Within PBEsol, the V_Hf^{×} defect (12-fold site) in Hf6FeNi (No. 12) (32-atom cell) is found to have an average DOS within approximately ±0.4 eV of the Fermi level of 1.039 states/eV per atom. Ta2Nb4CN5(100) surface (No. 12) (16.9 Å film) was studied in MS-B86bl (remark: doubtful: it includes the strain energy of another functional's geometry), where its specific surface energy equals 2.31 J/m2. Ba4Sr4Si3Ge (No. 215) was studied in r²SCAN-L (remark: doubtful: it includes the strain energy of another functional's geometry), where its E_mix (ref. BaSrSi and BaSrGe, both F-43m) equals -0.165 meV per atom. Within PBEsol, hexagonal gadolinia (No. 164) is found to have a largest atomic spin magnetic moment of 6.839 μ_B. The V_Pt^{×} defect (site 1 of 3) in TaPt3S4Se4 (No. 156) (36-atom cell) was studied in r²SCAN+SOC, where its average DOS within approximately ±0.4 eV of the Fermi level equals 0.411 states/eV per atom. The Ta_V defect (site 1 of 3) in V6MoRu (No. 123) (1 in 24) was studied in r2SCAN, where its average DOS within approximately ±0.4 eV of the Fermi level equals 1.022 states/eV per atom. A (001) slab of Lu2Te3 (lutetium(III) telluride) (No. 70) (12.6 Å film) was studied in MACE-MPA-0 (machine-learned potential), where its specific surface energy equals 0.35 J/m2. Within r2SCAN, a sheet of GaSF (Pnnm) (4 layers) is found to have a directional harmonic mean hole mass ⟨1/m_h*⟩⁻¹ of 6.068 mₑ. Within PBEsol, the Pb_Ag defect (6-fold site) in Ag2S (silver sulphide) (No. 63) (1 in 16) is found to have a substitution energy of 0.22 eV. Cd4Mg3ZnS2Te6 (No. 8) was studied in BEEF-vdW (remark: doubtful: it includes the strain energy of another functional's geometry), where its enthalpy of formation equals -0.68 eV per atom. GaB2P3(100) surface (No. 44) (8.4 Å film) was studied in r2SCAN, where its specific surface energy equals 1.21 J/m2. The Y_Co^{×} defect in YCo4Ni8 (No. 12) (26-atom cell) was studied in r2SCAN, where its average DOS within approximately ±0.4 eV of the Fermi level equals 0.951 states/eV per atom, its spin polarization near the Fermi level equals -62.78 %, its total magnetic moment per cell equals 20.2 μ_B and its largest atomic spin magnetic moment equals 1.986 μ_B. Within SCAN+rVV10, vanadium substituting for germanium in orthorhombic zinc germanium nitride (No. 33) (1 in 8) is found to have a total magnetic moment per cell of 1 μ_B and a largest atomic spin magnetic moment of 0.962 μ_B. Within HISS+SOC, a 2D sheet of ZrSnS3Se (No. 31) (5 layers) is found to have a calculated band gap E_g of 0.81 eV. Within r²SCAN+D3(BJ), Ta substituting for Zr in Zr2TiIr2In3 (Amm2) (1 in 6) (remark: doubtful) is found to have a substitution energy of 1.33 eV. Within PBEsol, CaPdCuGa (No. 160) is found to have an average DOS within approximately ±0.4 eV of the Fermi level of 0.444 states/eV per atom. Within HSE06, the Au_Pd defect in NbPdSi (No. 62) (1 in 8) is found to have an average DOS within approximately ±0.4 eV of the Fermi level of 0.403 states/eV per atom. Within SOGGA, the In_Mg defect (next to 2 Au, 8 Mg and 2 Pd) in Mg8PdAu2 (No. 71) (1 in 32) (remark: doubtful: it includes the strain energy of another functional's geometry) is found to have a substitution energy of 0.02 eV. Within optB86b-vdW, the Li_Sn defect in Ruddlesden-Popper barium orthostannate (1 in 5) is found to have a total magnetic moment per cell of 2.999 μ_B and a largest atomic spin magnetic moment of 0.462 μ_B. Within SevenNet-0+D3(BJ) (machine-learned potential), the V_Y^{×} defect in a sheet of YSiTe3 (40-atom cell, from the pure elements) is found to have an E_form of 4.71 eV. Within SOGGA, the Ti_Ga defect in ZnGaNO (No. 29) (1 in 8) is found to have a calculated widest gap in the density of states around E_F of 1.491 eV and a calculated energy separation between the highest filled and lowest empty states of 0.000 eV. The Hf_Mg defect in MgO2 (magnesium peroxide) (No. 205) (1 in 8) was studied in RS-DDH, where its calculated widest gap in the density of states around E_F equals 5.434 eV and its calculated energy separation between the highest filled and lowest empty states equals 5.434 eV. When MgO2 (Pa-3) is measured, the optical gap is 4.41 eV (nanostructure, UV-Vis absorption). The (110) surface of Ti2CoZn (P4/mmm) (6.3 Å film) was studied in PBEsol+DMFT, where its maximum dynamically screened moment of a d shell in the paramagnetic state equals 0.670 μ_B, its max. instantaneous d moment equals 1.725 μ_B and its mass enhancement factor equals 1.488. MoI3 (Pmmn) was studied in r²SCAN+rVV10, where its a equals 6.522 Å, its lattice constant b equals 12.36 Å and its unit-cell parameter c equals 7.136 Å. In the lab, it shows a = 12.318, b = 6.409, c = 7.118 Å (orthorhombic, dimerized chains, single crystal, 295 K, single-crystal x-ray diffraction, on the paper's own axes). Within HSEsol, the (100) surface of Hf5N4 (I4/m) (10.6 Å film) is found to have a calculated band gap E_g of 0.00 eV. Within HSE06, Li2TeS3(001) surface (No. 14) (3.8 Å film) is found to have a calculated band gap E_g of 2.87 eV. When bulk Li2TeS3 (P21/c) is measured, the band gap is 1.95 eV (powder, diffuse reflectance). Ta2VO6 (No. 8) was studied in MACE-MPA-0 (machine-learned potential), where its Debye temperature derived from elastic moduli equals 442.0 K. Within SevenNet-0 (machine-learned potential), the (110) surface of NaCaCoH6 (F-43m) (9.8 Å film) is found to have a specific surface energy of 0.37 J/m2. The Zn_Cu defect in ZrCuGaGe (No. 129) (1 in 8) was studied in r2SCAN, where its average DOS within approximately ±0.4 eV of the Fermi level equals 0.460 states/eV per atom. The P_O defect (site 6 of 7) in PbZr3O7 (No. 11) (1 in 28) was studied in TM, where its total magnetic moment per cell equals 1 μ_B and its largest atomic spin magnetic moment equals 0.281 μ_B. The Se_N defect in rock salt yttrium mononitride (No. 225) (1 in 27) was studied in optB88-vdW (remark: doubtful: it includes the strain energy of another functional's geometry), where its substitution energy equals 1.60 eV. A slab model of the (101) surface of CuInSn (about 11 Å thick ({111} on the underlying cubic axes), with Bi for the outermost In) was studied in HSE06, where its calculated band gap E_g equals 0.00 eV.